At the PBEsol level, the (11-20) surface of In2Al2BAs5 (space group R3m) (4.0 Å film) shows a calculated band gap of 1.42 eV.
At the HSE06 level, a (010) slab of calcium platinum silicide (CaPtSi) (space group Pnma) (4.3 Å slab) shows a calculated band gap of 0.00 eV.
According to HSE12s, lutetium ruthenium germanide (Lu3Ru2Ge3) (space group Cmcm) has a calculated band gap of 0.00 eV.
According to LDA, a sheet of V2Te3 (space group C2/m) (1 layer) has a calculated band gap of 0.00 eV.
At the HSE06 level, the Ti-Fe-Co-In compound Ti8FeCo3In4 (space group P1) shows a calculated band gap of 0.00 eV.
At the HSE06 level, Zn2AlInN2O2 (space group Pc) shows a calculated band gap of 2.27 eV.
According to HSE06, the (010) surface of La2ZnRhO6 (space group P21/c) (8.5 Å film) has a calculated band gap of 1.51 eV.
At the HSE12 level, a (010) slab of yttrium iridium boride (YIr2B2) (space group Fddd) (6.9 Å slab) shows a calculated band gap of 0.00 eV.
At the r2SCAN+rVV10 level, the Co-Pt compound CoPt3 (space group R-3m) shows a calculated band gap of 0.00 eV.
At the SOGGA level, a sheet of CaTlI3 (space group P21/m) (2 layers) shows a calculated band gap of 3.06 eV.
At the N12-SX level, a (110) slab of Al2AsSb (space group Amm2) (7.7 Å slab) shows a calculated band gap of 0.00 eV.
According to MS1, titanium tantalum silicide (Ti2TaSi2) (space group P4/mbm) has a calculated band gap of 0.00 eV.
At the r2SCAN level, a (11-20) slab of barium silver silicide (Ba2AgSi) (space group R3m) (4.6 Å slab) shows a calculated band gap of 0.00 eV.
In experiments on SnS2 (P-3m1), the band gap is 2.28 eV (single crystal, XPS and inverse photoemission). At the LDA level, 2H-SnS2 (space group P-3m1) shows a calculated band gap of 1.04 eV.
According to r2SCAN+SOC, a (101) slab of Sc-Ti-Ir compound ScTi4Ir5 (space group P4/mmm) (8.7 Å slab) has a calculated band gap of 0.00 eV.
According to sX-LDA, a (100) slab of sodium lithium telluride (NaLiTe) (space group P4/nmm) (11.2 Å slab) has a calculated band gap of 2.17 eV.